[optPBE-vdW] InGa3N2As2 [R3m], external pressure of 8 GPa: average volume per atom = 17 Å3/atom
[DFT (r2SCAN)] NdYIn2Al4 [P4/mmm]: average volume per atom = 21 Å3/atom
[DFT (r2SCAN)] GaAlSTeSe [P1], biaxial ε_∥ = -1%, (100) plane: average volume per atom = 26 Å3/atom
[PET-OMAD-S (machine-learned potential)] alpha-NiS, biaxial ε_∥ = -2.25%, (0001) plane: average volume per atom = 12 Å3/atom; vs observed: unstrained NiS (P63/mmc): volume 13.71 Å³/atom (300 K, diffraction)
[MACE-MPA-0+D3(BJ) (machine-learned potential)] SrCu2O2 [I41/amd]: average volume per atom = 14 Å3/atom
[SevenNet-l3i5+D3(BJ) (machine-learned potential)] C24H10F24N10Rh2 [P-1]: average volume per atom = 12 Å3/atom; vs observed: volume 12.58 Å³/atom (100 K, diffraction)
[SevenNet-0+D3(BJ) (machine-learned potential)] beta-GaSe [P63/mmc], [0001] axis strained uniaxially by +0.5%: average volume per atom = 25 Å3/atom; vs observed: unstrained GaSe (P63/mmc): volume 24.13 Å³/atom (diffraction)
[DFT-PBEsol] BaSrZnP2 [Cmc21]: average volume per atom = 26 Å3/atom
[N12] Mo2AuSe4 [Fd-3m] (remark: not the ground state; doubtful): average volume per atom = 21 Å3/atom
[GFN1-xTB (tight binding)] Pb3SnSe4 [Cmmm]: average volume per atom = 25 Å3/atom
[DFT-PBEsol] V2Au [I4/mmm]: average volume per atom = 14 Å3/atom
[DFT (r2SCAN)] LiNbCoAl [F-43m]: average volume per atom = 13 Å3/atom
[PET-OMat-S (machine-learned potential)] In5AsAlP7 [R3m], biaxial ε_∥ = -2%, (0001) plane: average volume per atom = 24 Å3/atom
[PET-MAD-S 1.6+D3(BJ) (machine-learned potential)] C4H4N8 [P21/c], external pressure of 1.5 GPa: average volume per atom = 9 Å3/atom; vs observed: C4H4N8 (P21/c) at ambient pressure: volume 10.52 Å³/atom (293 K, diffraction)
[PET-OMat-S (machine-learned potential)] Cs2TlCl5 [I4mm]: average volume per atom = 40 Å3/atom; vs observed: Cs2TlCl5 (Pnma): volume 32.49 Å³/atom (diffraction)
[DFT-PBEsol] Cu2HgSiSe2Te2 [Ama2]: average volume per atom = 25 Å3/atom
[PET-MAD-S 1.6 (machine-learned potential)] Pb4CdS2Se3 [R3m]: average volume per atom = 27 Å3/atom
[SevenNet-l3i5 (machine-learned potential)] MnSn6 [Cmcm], external pressure of 3 GPa: average volume per atom = 24 Å3/atom
[rVV10] TaTi2S2Se4 [Cm]: average volume per atom = 22 Å3/atom
[hybrid DFT (HSE06)] ScMnGe [P-62m]: average volume per atom = 18 Å3/atom
[DFT (r2SCAN)] HfRh6Sn [P4/mmm]: average volume per atom = 15 Å3/atom
[PET-OMat-S (machine-learned potential)] Ba2Pd4Sn3Bi [P-4m2]: average volume per atom = 26 Å3/atom
[DFT (r2SCAN)] Sr2Pt3ZnGe4 [P-4m2]: average volume per atom = 20 Å3/atom
[DFT (r2SCAN)] PbSnZnSe3 [I4mm], external pressure of 2 GPa: average volume per atom = 25 Å3/atom